Compound & Space group & Case & Theory & Result & observed \\
\hline
La2IrCuSb4 & P-4m2, no. 115 & - & revPBE & calculated VBM–CBM gap 0.00 eV & - \\
Cs2Al2V2O9 & P-1 & - & PBE+U & E_f -2.77 eV atom⁻¹ & - \\
MnFePtCo5 & Pmmm, no. 47 & -3.6% uniaxial strain along [001] & DFT-PBEsol & unit-cell edge length a 3.580 Å; lattice parameter b 5.065 Å; unit-cell edge length c 4.884 Å; calculated density 11.26 g cm⁻³; average nearest-neighbour interatomic distance 2.409 Å; shortest Co–neighbor distance in the first coordination shell 2.377 Å & - \\
Co2FeAl & Fm-3m, no. 225 & - & DFT (LDA) & average Fermi velocity 5.881 10⁵ m/s; maximum atom-resolved spin moment 2.838 Bohr magnetons & CoFe0.5Al0.5 (Pm-3m): ordered moment = 2.68 μB (film, 10 nm, for Fe, 300 K, XMCD sum rules) \\